Calculated properties

SrZn3Al2 in Cmcm by r²SCAN => ⟨V_Bader⟩(Sr) 20.1 Å^3, ⟨V_Bader⟩(Zn) 22.7 Å^3, ⟨V_Bader⟩(Al) 14.5 Å^3
tetragonal CaMg8Ag4 in I4/mmm, tetragonal by r²SCAN => second-order elastic constant C11 106 GPa, second-order elastic constant C12 19.4 GPa, second-order elastic constant C13 29.7 GPa, second-order elastic constant C33 106 GPa, second-order elastic constant C44 17.7 GPa, second-order elastic constant C66 17.8 GPa
monoclinic Se (elemental selenium) in C2/m, monoclinic by r²SCAN+rVV10 => mean atomic volume 25.5 Å3/atom [measured: Se (P21/c): volume = 30.28 Å³/atom (diffraction)]
Ba2RhOF6 in Cc by r²SCAN => fluorine 2p occupation number per atom 5.7, occupied F 2p band centre relative to the VBM -3.58 eV
triclinic NaBa3Pu2O9 in P1, triclinic by r²SCAN+U => NN Pu–O separation 1.97 Å, NN Na–O separation 2.31 Å, NN Ba–O separation 2.70 Å
tetragonal Mn2RhPt in I4/mmm, tetragonal by r²SCAN => magnetic moment 0.00 μB/atom
rhombohedral Cs2LiFe3F12 in R-3m, rhombohedral by HSE06 => theoretical band-gap energy 4.25 eV
trigonal CuMgSe2 in P3m1, trigonal by r²SCAN => mean atomic volume 23.3 Å3/atom
trigonal LiMnTeO6 in P312, trigonal by r²SCAN => ρλ figure of merit along the worst transport axis 51.3 ×10⁻¹⁶ Ω m², spin polarization of the current 100 %
orthorhombic Y6Pd2Au in Immm, orthorhombic by r²SCAN => d_NN(Pd–Pd) 2.70 Å, NN Y–Pd separation 2.76 Å, NN Y–Au separation 3.06 Å
monoclinic MgAu5 in C2/m, monoclinic by r²SCAN => Au 5d PDOS at E_F (states/eV/Au atom) 0.084
hexagonal K5AuAs2 in P6_3/mmc, hexagonal by r²SCAN+rVV10 => theoretical band-gap energy 0.73 eV